First-principles data

Formula; Space group; System; Method; Computed band gap [eV]; observed
buetschliite (K2CaC2O6); -; +4.5% uniaxial strain parallel to [1-100]; GLLB-SC; 7.96; -
CsRbMnF6; F-43m; -; PBE0; 6.28; -
Sc2AlN3; Immm; biaxial ε∥ = +1%, (001) plane; PBEsol; 0.45; -
InGa2N3; P3m1; -; optB88-vdW; 0.43; -
HfCoNiSi2; I-4m2; (110) plane strained biaxially by +3.6%, remaining dimensions unchanged; PBEsol; 0.00; -
ferroelectric LiNbO3; -; (0001) plane strained biaxially by +1.5%, remaining dimensions unchanged; SCAN; 3.85; unstrained LiNbO3 (R3c): band gap 3.88 eV (UV absorption edge)
BiSbO4; Cmmm; +2.4% uniaxial strain along [001]; HSE06@PBE; 1.66; -
YGe2SbTe5; P3m1; -; PBEsol; 0.48; -